Simulation summary

PET-OMAD-S (machine-learned potential) predicts that stannite Cu2HgSnSe4 (under biaxial strain of +1.2% in the (001) plane) has a V/N of 24.3 A^3/atom. Experiment gives unstrained Cu2HgSnSe4 (I-42m) a volume of 24.25 Å³/atom (diffraction). GGA-PBEsol predicts that Co4PdMn intermetallic (Cm) (remark: doubtful) has a V/N of 11.1 A^3/atom. r2SCAN+rVV10 predicts that ScGe2BiTe5 (P3m1) (-2% biaxial strain in the (0001) plane) has a V/N of 28.9 A^3/atom. HSE06+D3 gives tetragonal pentaerythritol (C5H12O4) a V/N of 7.3 A^3/atom. When it is measured, the volume is 7.49 Å³/atom (15 K, diffraction). MACE-MPA-0 (machine-learned potential) gives Cs2 Cu1 Se3 Sn1 Te1 (Cm) a V/N of 35.9 A^3/atom. LDA gives As4 Ga5 P1 (Imm2) a V/N of 21.9 A^3/atom. rVV10 gives Sc2C (scandium carbide) (P-3m1) a V/N of 18.0 A^3/atom. EAM (force field) gives TaWNiAl intermetallic (F-43m) a V/N of 16.0 A^3/atom.